DFT results

Al1 Cu1 Ga1 Ti1 [Pmmm, orthorhombic], same cell size and shape as HfCuGaAl by PET-MAD-S 1.6 (machine-learned potential) => lowest zone-centre optic mode frequency (negative when imaginary) 100.3 1/cm
Cd1 Hg3 Te4 [Amm2, orthorhombic] by SG4 (remark: without LO-TO splitting) => highest optical phonon frequency at Γ 146 1/cm
Bi1 Sb1 Te3 [P2/m, monoclinic], pressure: 1.5 GPa by optB88-vdW (remark: without LO-TO splitting) => highest optical phonon frequency at Γ 151 1/cm; vs experiment: Bi1 Sb1 Te3 (alloy, R-3m) at ambient pressure: highest zone-centre phonon = 155.5 cm⁻¹ (Raman)
Al1 Ga1 N3 Sc1 [I4mm, tetragonal], pressure: 4 GPa by DFT (PBEsol) => average volume per atom 9.6 Å³ per atom
B1 F1 Se1 [Amm2, orthorhombic] by AFQMC => cohesive energy Ec 4.468 eV per atom
Ag2 Pb1 Si1 Te4 [I-42m, tetragonal] by r2SCAN+SOC (remark: doubtful: it includes the strain energy of another functional's geometry) => ΔEf -0.14 eV per atom
Al1 Cu2 O1 Se3 Tl1 [P1, triclinic] by r2SCAN+D3(BJ)-ATM => ΔEf -0.65 eV per atom
Au1 O5 P1 Zr1 [C2/c, monoclinic] by DFT-LDA => effective mass of electrons 0.71 mₑ